First-principles data

1. AgTe (No. 62), structure relaxed with r2SCAN+rVV10: G0W0 from PBE calculated band gap Eg 0.64 eV [experiment: band gap 0.73 eV (orthorhombic)]
2. CdI2-type zirconium diselenide: r²SCAN0 (remark: the highest of several in any direction) longitudinal-optical (LO) phonon frequency at the Brillouin zone center 275 cm^-1
3. manganese phosphorus trisulfide (No. 12), structure relaxed with r2SCAN+rVV10: LC-ωPBE calculated lowest direct bandgap 8.02 eV [experiment: band gap 2.94 eV (layered MPS3 structure, 5 K, optical)]
4. samarium aluminate perovskite: revTPSS bulk modulus B0 190 GPa [experiment: bulk modulus 198 GPa (perovskite, isotropic aggregate)]
5. La10OSe14 (No. 142): BLYP average volume per atom 28.9 A^3/atom [experiment: volume 26.52 Å³/atom (153 K, diffraction)]
6. NaCl-type neodymium nitride: SCAN E_f -1.60 eV atom⁻¹ [experiment: formation enthalpy -73 kcal/mol (NaCl type)]
7. karrooite (magnesium dititanate) (No. 63), based on the r2SCAN crystal structure: B3LYP calculated lowest direct bandgap 4.78 eV [experiment: band gap 3.4 eV (pseudobrookite)]
8. arsenic(V) oxide (No. 19): r²SCAN+D4 average volume per atom 12.1 A^3/atom [experiment: volume 12.07 Å³/atom (diffraction)]
9. rocksalt ytterbium telluride: hybrid DFT (HSE06) E_f -1.80 eV atom⁻¹
10. full-Heusler MnCo2Ge: AM05 average volume per atom 11.2 A^3/atom
11. CuPbAsS3 (No. 31): DFT (r2SCAN) E_coh 3.46 eV atom⁻¹
12. strontianite (SrCO3) (Pnma): SCAN E_f -2.49 eV atom⁻¹ [experiment: formation enthalpy -1218.4 kJ/mol (298 K)]